Computed values

Formula, Space group, System, Theory, Remark, Result, experiment
InGaAlP3, Imm2, "neutral P vacancy (next to 2 Al and 2 Ga), 30-atom cell, from the pure elements", DFT-PBEsol, -, formation energy 3.81 eV, -
WMoVS6, Cm, -, r2SCAN+rVV10, doubtful: it includes the strain energy of another functional's geometry, formation energy -1.03 eV/atom, -
In3Ga2As4Sb, Imm2, "(1 0 0) facet, 4.2-Å-thick slab", PBE+D3(BJ), -, electron affinity 3.90 eV, -
AgTlSe, Pnma, "(0 1 0) facet, 9.4-Å-thick slab", HSE06@PBE, -, electron affinity 3.50 eV, -
W2Mo, Fmmm, "(0 1 0) facet, 6.8-Å-thick slab", DFT-PBE, -, density of states within about 0.2 eV of the Fermi level 0.908 states/eV per atom, -
KLaAl8, C2/m, -, PET-OMat-S (machine-learned potential), -, shear modulus (Hill average) 26.83 GPa; Young's modulus (Hill average) 69.34 GPa, -
rock-salt PbTe, -, "(0 0 1) facet, 19.7-Å-thick slab", hybrid DFT (HSE06), -, computed band gap 1.54 eV, "bulk PbTe (rock salt, Fm-3m): band gap = 0.19 eV (4 K, earlier experiment)"
ε-Ag3Sn, Pmmn, "(100) surface, 9.8 Å film", LDA (VWN), -, density of states within about 0.2 eV of the Fermi level 0.278 states/eV per atom, -
Hf2PS2Cl, Pm, "2D sheet, layer count 1", optB86b-vdW, doubtful, electron affinity 5.27 eV, -
Y3LuO6, R3, "neutral F interstitial, 30-atom cell, from the pure elements", DFT-PBE, -, formation energy -0.75 eV, -
HfTi2N3, C2/c, "(0 1 0) facet, 9.2-Å-thick slab", DFT-PBEsol, -, surface energy 2.94 J/m2, -
InI, -, sheet, rSCAN, -, ionization potential 5.13 eV, -
GaAlPSb, P3m1, "(11-20) facet, 6.2-Å-thick slab", hybrid DFT (HSE06), -, computed smallest direct gap 1.490 eV, -
MgAg2La, Fm-3m, "(110) surface, 10.1 Å film", DFT-PBE, doubtful: it includes the strain energy of another functional's geometry, surface energy 0.71 J/m2, -
SnGeSi, P3m1, "(11-20) facet, H-terminated 6.2 Å slab", vdW-DF-cx, -, computed band gap 1.42 eV, -
CoFe, Imma, -, DFT-PBEsol, -, density of states within about 0.2 eV of the Fermi level 0.694 states/eV per atom; mean Fermi velocity 3.723 10⁵ m/s; spin polarisation near the Fermi level -57.26 %; largest spin moment on one atom 2.622 μB, "CoFe (CuZn type, Pm-3m): ordered moment = 3 μB (for Fe, ordered state)"
GeBi2S2Te2, R-3m, "(10-11) facet, 3.5-Å-thick slab", DFT (LDA), -, work function 4.56 eV, -
Cd4SSeTe2, R3m, "(11-20) facet, 11.0-Å-thick slab", DFT (r2SCAN), -, computed smallest direct gap 1.579 eV, -
Co2P, I4/mmm, "Vac_{Co}^0 center, +1.5% biaxial strain in the (001) plane, 24-atom supercell", DFT-PBEsol, -, density of states within about 0.4 eV of the Fermi level 0.632 states/eV per atom, -
GaAl2As3, Immm, "(0 0 1) facet, 11.2-Å-thick slab", DFT (LDA), -, density of states within about 0.2 eV of the Fermi level 0.383 states/eV per atom, -
GeSb2SeTe3, R3m, "sheet, 1 layer", hybrid DFT (HSE06), doubtful, electron affinity 4.08 eV, -
Bi2SSeTe, R3m, "2D sheet, 2 monolayers", optB88-vdW, doubtful, ionization potential 5.08 eV, -
Sn2Ge4Se3Te3, Cm, "(0 1 0) facet, 12.5-Å-thick slab", DFT-PBEsol, -, mean distance to the nearest neighbour 2.689 Å; distance between the film's outermost nuclei 10.57 Å; shortest distance between two atoms 2.563 Å, -
Al5PAs3Sb, Cm, "(0 1 0) facet, 4.1-Å-thick slab", DFT-PBEsol, -, surface energy 0.65 J/m2, -